Computed values

DFT-PBEsol gives ordered PbTe0.25Se0.75 in #221 (ε = -3.6% along [111], all other strain components zero) a σ (uniaxial, tension positive) of -2.621 GPa.
PET-OMAD-S (machine-learned potential) predicts that TaW3Ag in #8 has an average volume per atom of 16.2 Å^3/atom.
rev-vdW-DF2 predicts that Al3B3N5P in P-6m2 has an enthalpy of formation of -0.41 eV per atom.
DFT-PBEsol gives a sheet of GeBi2Se2Te2 a mean nearest-neighbour distance of 2.894 Å, a thickness between the outermost atoms of 10.90 Å, a lattice parameter a of 4.141 Å and a mean Bi-site bond distance (CN = 6) of 3.072 Å.
rVV10 gives Ge2SbInTe5 in #156 (fixed Ge2SbGaTe5 cell) a calculated bandgap energy of 0.00 eV.
DFT-PBE predicts that PbGe3Te4 in #65 has an enthalpy of formation of -0.13 eV per atom.
MACE-MPA-0 (machine-learned potential) gives ordered LiTa0.5Nb0.5O3 in #146 an average volume per atom of 11.0 Å^3/atom.
DFT-PBE gives Fe2CoPt in #25 (+0.8% equibiaxial strain in (001)) a density of states within about 0.4 eV of the Fermi energy of 0.690 states/eV per atom, a spin polarisation in the vicinity of the Fermi level of -54.05 % and a highest spin magnetic moment among all atomic sites of 2.891 μ_B.
DFT-PBE predicts that Ag2Cu3NiSn2 in Pm (-1.5% biaxial strain in the (100) plane) has a calculated bandgap energy of 0.00 eV.
DFT-PBEsol gives chalcopyrite MgSiAs2 a lattice parameter a of 5.936 Å, a c of 10.62 Å, a mass per unit volume of 3.590 g/cc and a mean nearest-neighbour distance of 2.425 Å. In the lab, it shows a = 5.908, c = 10.6 Å.
PET-OMAD-S (machine-learned potential) gives K3Bi2 in #15 an enthalpy of formation of -0.34 eV per atom.
PET-OMat-S (machine-learned potential) gives ordered Cd0.5Hg0.5Se in #156 (ε = +1.5% along [1-100], all other strain components zero) a lowest Γ-point phonon frequency excluding acoustic modes (imaginary reported as negative) of 28.32 cm⁻¹.